Crystal & Space group & System & Functional & Atomic volume [Å³ per atom] & experimental value \\
\hline
PbSn$_{2}$Mg$_{2}$Te$_{5}$ & I4mm & [110] axis strained uniaxially by +3% & TPSS & 31.7 & - \\
CdSiCl$_{6}$ & R$\bar{3}$ & - & mBEEF & 23.2 & - \\
Nb6GaBi & Pm-3 & - & DFT (PBEsol) & 17.8 & - \\
Mn3Fe3PdNi & Cmcm & - & SevenNet-0 (machine-learned potential) & 12.7 & - \\
Ti$_{2}$Nb$_{2}$CN & P3m1 & - & OFR2 & 13.2 & - \\
CaZnSi & P$\bar{6}$m2 & - & SCAN+rVV10 & 21.1 & - \\
ordered Mg$_{0.2}$Hg$_{0.4}$Zn$_{0.4}$Te & R3m & R3m ordering, 21% unlike pairs & PET-OMat-S (machine-learned potential) & 33.4 & - \\
TaNi$_{6}$Si & P4/mmm & - & PET-OMat-S (machine-learned potential) & 11.5 & - \\
Ti$_{2}$Se$_{3}$ & R$\bar{3}$m & - & optB88-vdW & 21.0 & - \\
Ca4SnTe5 & I4/mmm & - & DFT (r2SCAN) & 32.7 & - \\
palladium silicide & P6$_{3}$/mmc & - & DFT (PBEsol) & 13.9 & Pd2Si (P-62m): volume = 13.94 Å³/atom (diffraction) \\
Cs$_{4}$MgAs$_{2}$ & R$\bar{3}$m & - & LAK & 50.0 & - \\
SnTe & F-43m & - & SevenNet-l3i5 (machine-learned potential) & 47.0 & SnTe (Fm-3m): volume = 31.45 Å³/atom (diffraction) \\
Cs3RbSe2 & P-4m2 & - & SevenNet-0+D3(BJ) (machine-learned potential) & 47.8 & - \\
ordered W$_{0.25}$Mo$_{0.75}$Se$_{0.75}$Te$_{1.25}$ & P3m1 & - & rev-vdW-DF2 & 23.5 & - \\
CuSbN$_{2}$ & I$\bar{4}$2d & - & PET-OMAD-S (machine-learned potential) & 13.1 & - \\
perfluoropentacene & C2/m & at p = 8 GPa & HSE06+D3 & 9.8 & C22F14 (C2/m) at ambient pressure: volume = 12.50 Å³/atom (diffraction) \\
Ti$_{6}$RhPd & Pm$\bar{3}$ & - & hybrid DFT (HSE06) & 15.7 & - \\
AlBN2 & P3m1 & +1.5% biaxial strain in the (0001) plane & PET-OMat-S (machine-learned potential) & 8.6 & - \\
Fe$_{2}$Pt$_{3}$Pd$_{7}$ & C2/m & - & DFT (r2SCAN) & 14.6 & - \\
Pb$_{2}$Cd$_{2}$SnS$_{5}$ & I4mm & (110)-plane biaxial strain: -0.5% & DFT (r2SCAN) & 24.0 & - \\
Zr2Ti2B3 & C2/m & - & DFT (r2SCAN) & 15.0 & - \\
Ti2SiN & R-3m & - & DFT (r2SCAN) & 12.5 & - \\
Ca$_{2}$Pd$_{6}$Ga & C2/m & [100] axis strained uniaxially by -2% & PET-OMAD-S (machine-learned potential) & 17.5 & - \\
HfMo$_{2}$S$_{8}$ & P$\bar{3}$m1 & - & r2SCAN+D3(BJ) & 25.0 & - \\
La$_{2}$Pd$_{2}$Au$_{3}$ & C2/m & (010)-plane biaxial strain: +0.75% & DFT (r2SCAN) & 21.8 & - \\
Ni$_{2}$Mo & P6$_{3}$/mmc & - & SevenNet-0 (machine-learned potential) & 12.1 & - \\
MgSn2P2 & R-3m & - & DFT (r2SCAN) & 22.4 & - \\
TiMoSi$_{2}$C$_{4}$ & P3m1 & - & HISS & 11.4 & - \\
SnH3Cl & Cmc21 & - & rVV10 & 17.5 & - \\
Cu$_{2}$SiSeS$_{2}$ & Cc & - & DFT (PBEsol) & 18.0 & - \\
GdLi$_{2}$Au$_{3}$ & P4/mmm & - & PBEsol+U & 17.5 & - \\